Q: What does r2SCAN+rVV10 give for ThNI (#129)?
A: The density is 7.87 g/cm^3, the energy relative to the most stable decomposition products is -366 meV atom⁻¹ and the E_coh per atom is 6.22 eV atom⁻¹.

Task: estimate the r2SCAN+rVV10 result for NaGa4 (#139).
Answer: magnetic moment per atom 0.00 μB/atom

Task: estimate the RPBE result for a (111)-oriented NbMnCo4 surface (#216) (slab: large).
Answer: RPBE adsorption energy of C 1.66 eV, RPBE adsorption energy of O -1.31 eV and ΔE_C* − ΔE_O* (RPBE) 2.968 eV

Q: What does r2SCAN+rVV10 give for AgC2S2O6F6 (#2)?
A: The heat of formation is -1.38 eV atom⁻¹.

Task: estimate the r²SCAN result for a (10-10)-oriented Tm2Ni12As7 surface (#174) (spin-paired calculation).
Answer: specific surface energy 1.08 J/m2

Q: What does r2SCAN+rVV10 give for MgZr(SO4)3 (#148)?
A: The density is 2.79 g/cm^3, the energy relative to the most stable decomposition products is -4 meV atom⁻¹ and the E_coh per atom is 5.14 eV atom⁻¹.

Q: What does r²SCAN give for a (114)-oriented Ca2BiF2 surface (#139) (remark: perhaps lowered by a distortion)?
A: The specific surface energy is 0.65 J/m2.

Q: What does an estimate of Ce³⁺'s light (PBEsol ΔSCF and a learned potential's force constants, scaled to measurement) give for LaHBrF (#166)?
A: The estimated Ce³⁺ 5d→4f emission energy is 3.58 eV.